WC predicts that Ti$_2$CSn MAX phase (+1.6% biaxial strain in the (0001) plane) has a density of electronic states g(E) within roughly 0.2 eV on either side of the Fermi level of 0.470 states/eV per atom, an elastic strain energy of 7.584 meV per atom and a mean in-plane stress σ$_∥$ (positive = tensile) of 5.013 GPa.
PBE gives TiNbN$_2$ in P4/mmm, tetragonal (+1% uniaxial strain along [100]) a density of electronic states g(E) within roughly 0.2 eV on either side of the Fermi level of 0.476 states/eV per atom, an average v$_F$ of 7.663 10⁵ m/s and a uniaxial stress σ (positive in tension) of 2.753 GPa.
PBEsol gives InAl$_3$O$_6$ in Cm, monoclinic (-0.8% biaxial strain in the (001) plane) a conduction-band effective mass of 0.32 m0.
r2SCAN predicts that RuPt in R$\bar{3}$m, rhombohedral (+1% biaxial strain in the (0001) plane) has a lowest q = 0 optical phonon frequency ν$_{opt}$ (minus sign if imaginary) of 116.6 cm-1.
LDA gives W$_5$S$_6$Se$_4$ in Cm, monoclinic (-2.4% biaxial strain in the (001) plane, other dimensions held) a hole conductivity effective mass (directional harmonic mean) of 0.751 m0.
PBE predicts that NiCo$_2$Al$_2$ in P3m1, trigonal has a density of electronic states g(E) within roughly 0.2 eV on either side of the Fermi level of 1.138 states/eV per atom, a spin polarization near the Fermi level of -58.87 % and a highest spin magnetic moment among all atomic sites of 1.478 μB.
When ScPO4 (I41/amd) is measured, the optical gap is 7.5 eV (powder, exciton peak in VUV luminescence excitation spectrum). r2SCAN0 predicts that ScPO$_4$ in I$\bar{4}$, tetragonal has a calculated energy gap of 7.84 eV.
PBEsol predicts that a sheet of Bi$_3$SbTe$_6$ (+1.6% biaxial strain in its plane) has an E$_{vac}$ − E$_{VBM}$ of 5.33 eV.
SevenNet-l3i5 (machine-learned potential) predicts that RuCoAl$_2$ in P4/mmm, tetragonal has an atomic volume of 12.7 Å³ per atom.
PBE gives TiHfC$_2$ in P4/mmm, tetragonal a calculated energy gap of 0.00 eV.
PBEsol+D3 predicts that Sr$_4$Bi$_2$O in I4/mmm, tetragonal (remark: doubtful: it includes the strain energy of another functional's geometry) has a heat of formation of -1.57 eV/atom.
optB88-vdW predicts that Si$_3$P$_4$ in P6$_3$/m, hexagonal (at 2 GPa) has an atomic volume of 21.8 Å³ per atom.
WC gives B2 LuAu in Pm$\bar{3}$m, cubic (+3% biaxial strain in the (001) plane, other dimensions held) (remark: doubtful) an elastic strain energy of 19.71 meV per atom.
HSE06@PBE gives Ag$_5$Cl$_3$I$_2$ in Immm, orthorhombic a calculated energy gap of 1.92 eV.
PET-OMat-S (machine-learned potential) predicts that La$_2$NiGaSb$_4$ in P$\bar{4}$m2, tetragonal has an atomic volume of 25.5 Å³ per atom.
PBE predicts that Mg$_2$Cd$_3$ZnTe$_6$ in C222, orthorhombic (+1% uniaxial strain along [100], other dimensions held) has a hole conductivity effective mass (directional harmonic mean) of 0.272 m0, an elastic strain energy of 0.405 meV per atom and a uniaxial stress σ (positive in tension) of 0.484 GPa.